First-principles data

Compound, Symmetry, Method, Second-order elastic constant C33 [GPa], Second-order elastic constant C44 [GPa], Second-order elastic constant C66 [GPa], experiment
Au, -, optB88-vdW, 154, 24.1, 24.1, "C44 42 GPa (fcc, 298 K)"
cubic PbF2, Fm-3m, PBEsol, 112, 22.2, 22.2, "C44 20.8 GPa (at room temperature, on a single crystal)"